Simulation summary

compound & symmetry & system & method & remark & calculated VBM–CBM gap [eV] & experimental value \\
\hline
tetragonal mercury iodide (HgI) & No. 139 & -3% biaxial strain in the (001) plane, other dimensions held & r²SCAN+D3(BJ) & - & 1.4 & HgI (I4/mmm): band gap 2.37 eV (at 300 K, by optical absorption, on a single crystal) \\
rhombohedral intermetallic MoW$_6$Al & No. 166 & - & hybrid DFT (HSE06) & - & 0.0 & - \\
tetragonal vanadium gallium sulfide (V$_2$GaS$_4$) & No. 141 & +1% uniaxial strain along [110] & hybrid DFT (HSE06) & doubtful: the run may have ended in a false, metastable or unconverged electronic or spin state & 0.0 & - \\
hexagonal scandium cobalt carbide (ScCo$_2$C) & No. 180 & - & rMS-RPBEl & - & 0.0 & - \\
trigonal TaHfS2Se2 & P-3m1 & - & rVV10 & - & 0.0 & - \\
Ru2B3 & P63/mmc & at 15 GPa & DFT (LDA) & - & 0.0 & - \\
Al2SeS & P2/m & - & DD-RSH-CAM & - & 2.7 & - \\
cubic Si & No. 221 & +1.5% biaxial strain in the (001) plane & DFT (PBEsol) & - & 0.0 & unstrained Si (cubic, Fd-3m): band gap 1.12 eV (298 K) \\